DFT results

With HSE06, we obtain for HgCd2MgSe4 in I-42m ((001) biaxial strain, ε = +1.2%) a theoretical band gap of 1.48 eV.

Calculations on GeSi3C3Sn in Cm with HSE06 yield a theoretical band gap of 0.56 eV.

With RPA@r²SCAN, we obtain for PbSrO2 in P4mm (remark: doubtful: the cell and its end members may not have kept one structure) an energy of mixing from PbO and SrO in the P4/nmm structure of -1.185 meV/atom.

Calculations on Cd7STe6 in R-3m with PBEsol yield an energy of formation of -0.28 eV/atom.

Calculations on In2TlCsBr4 in P2/m (lattice parameters set to CsTlIn2I4 values) with PBEsol (remark: without LO-TO splitting) yield a top optical phonon of 81 cm-1.

Calculations on CuAuHgSiSe4 in I-4 with HISS yield a volume of 23.7 Å³/atom.

Calculations on AgNiTi4 in P4/mmm with PBEsol yield a density of states within about 0.2 eV of the Fermi level of 0.689 states/eV per atom, a shear modulus (Hill average) of 57.91 GPa, a Young's modulus (Hill average) of 152.4 GPa, an elastic constant C11 of 226.8 GPa, an elastic constant C12 of 73.04 GPa and an elastic constant C13 of 119.8 GPa.

With PBEsol, we obtain for Rb2CaZnF6 in Fm-3m a mean electron mass of 0.49 m_e.

Calculations on SnGe5C2 in R3m ((0001) biaxial strain, ε = -1.5%) with r2SCAN yield a density of states within about 0.2 eV of the Fermi level of 0.060 states/eV per atom, an energy relative to the unstrained cell of 5.122 meV/atom and a mean in-plane stress, positive in tension of -3.020 GPa.

With OFR2, we obtain for Sc2HfP2 in Immm a density of states within about 0.2 eV of the Fermi level of 0.601 states/eV per atom.

With GFN1-xTB (tight binding), we obtain for Bi2SnSe2Te2 in R3m ((0001) biaxial strain, ε = +0.8%) an energy relative to the unstrained cell of 0.660 meV/atom and a mean in-plane stress, positive in tension of 0.506 GPa.

With PBEsol, we obtain for Li5NaCl3Br3 in P1 a static permittivity of 4.7.

Calculations on W3NbTa2C3 in P3m1 with r2SCAN yield an energy of formation of -0.39 eV/atom.

With r2SCAN, we obtain for SnGeSi8 in R3m an energy of formation of 0.07 eV/atom.

Calculations on Rh2TaB4 in Immm (under uniaxial strain of +0.75% in the [001] direction) with HSE06 yield a density of states within about 0.2 eV of the Fermi level of 0.174 states/eV per atom, an energy relative to the unstrained cell of 0.773 meV/atom and a uniaxial stress, positive in tension of 3.639 GPa.

With HSE12s, we obtain for Sn3O4 in P21/c (under uniaxial strain of +1% in the [001] direction) a theoretical band gap of 2.40 eV. Measurements on Sn3O4 (P21/c) find a band gap of 2.61 eV (nanostructure, diffuse reflectance).

With MS-PBEl, we obtain for Pb4O2SBr2 in C2/m a volume of 27.2 Å³/atom.

Calculations on WCaO4 in I41/a (3 GPa) with r²SCANh yield a theoretical smallest direct gap of 5.392 eV.

With DD-RSH-CAM, we obtain for CaSrTe2 in R3m a theoretical band gap of 2.82 eV.

With r2SCAN, we obtain for Pb2CaBr6 in R-3m a theoretical smallest direct gap of 3.077 eV.

With PBEsol, we obtain for Mg2Ca2Sr2As3P in Cm an energy of formation of -1.10 eV/atom.

With PBEsol, we obtain for Al3Rh in Pm-3n a bulk modulus of 145 GPa.

With r²SCAN+SOC, we obtain for AlPtTi6 in Pm-3 a volume of 16.2 Å³/atom.

Calculations on CoTa4P in I422 with PBEsol (remark: doubtful) yield a phonon-limited resistivity at 300 K of 81.4 μΩ cm.